Simulation summary

crystal; symmetry; case; observed; method; remark; calculated energy gap [eV]
hexagonal Ca-Ti-Co compound CaTiCo10; P6/mmm; (0001) biaxial strain, ε = -1.5%; -; DFT-PBEsol; doubtful; 0.00
rhombohedral Bi2Te3 (bismuth telluride); R-3m; -; band gap = 0.15 eV (0 K); DFT-PBE; -; 0.26
In2GaSb3S9; -; ultrathin sheet; -; PW91; -; 0.95
trigonal ZnF2 (zinc fluoride); P3_121; -; ZnF2 (P42/mnm): band gap = 7.0 eV; GLLB-SC; -; 7.42
tetragonal BaCaTi2O6 (barium calcium titanium oxide); P4mm; -; -; PW91; -; 1.82
rhombohedral SrSn2As2 (strontium tin arsenide); R-3m; (0001)-plane biaxial strain: +1.6%, cell clamped out of plane; -; WC; -; 0.00
orthorhombic Pb2ZrGeO6; Amm2; -; -; DFT-PBEsol; -; 2.40
RuCo2NiSi8; Cmmm; +1% biaxial strain in the (001) plane; -; DFT-PBE; -; 0.00
GaSBr; Pmmn; -2.4% uniaxial strain along [010]; -; DFT (LDA); -; 1.19
ordered InTe0.5Se0.5; -; ultrathin sheet, in-plane uniaxial ε = -1%, ⊥ shortest lattice translation; -; DFT-HSE06; -; 1.87
Hf5As5O2; C2/m; -; -; DFT-PBEsol; -; 0.00
W3MoS8; P-6m2; -; Mo0.25W0.75S2 (alloy, P63/mmc): optical gap = 1.9 eV (1 layer, reflectance contrast at room temperature); vdW-DF-cx; -; 0.85